- Ti2PtNiSi4 (Pm), +0.8% biaxial strain in the (001) plane: PBE calculated band gap 0.0 eV
- CdLi$_2$SiS$_4$ (I-4), -2% uniaxial strain along [001]: r²SCAN calculated band gap 3.7 eV; vs experiment: unstrained CdLi2SiS4 (orthorhombic, Pmn21): band gap 3.76 eV
- Ag3AsS3 (R3c), -1.5% uniaxial strain along [0001]: HSE06@PBE calculated band gap 1.7 eV; vs experiment: unstrained Ag3AsS3 (proustite, R3c): band gap 1.85 eV (powder, diffuse reflectance spectroscopy)
- SnGeSi$_2$O$_8$ (C2): PBE calculated band gap 3.4 eV
- Al$_2$In$_3$P$_4$Sb (P1), on the lattice of In3Al2As4Sb: HSE06 calculated band gap 1.1 eV
- In5GaSb6 (P3m1): B3LYP (remark: doubtful: the run may have ended in a false, metastable or unconverged electronic or spin state) calculated band gap 0.3 eV
- Sb$_6$C$_5$O$_5$ (Cm): LDA calculated band gap 0.3 eV
- Y$_4$Sb$_2$Se$_3$ (P-43m): r²SCAN calculated band gap 0.2 eV